Computed values

| Compound | Symmetry | Case | Method | Volume [Å³/atom] | observed |
|---|---|---|---|---|---|
| Ga2CuS4 | I-4, #82 | - | PBEsol | 19.5 | - |
| Mo2Ru3Ni | P-6m2 | - | SevenNet-l3i5 (machine-learned potential) | 14.1 | - |
| NiNb5 | Cmmm, #65 | at a pressure of 15 GPa | PBEsol | 15.3 | NiNb5 (Fd-3m) at ambient pressure: volume = 16.44 Å³/atom (diffraction) |
| ordered Mg0.75Zn0.25O | Pm-3m, #221 | - | PBEsol+D3 | 9.3 | - |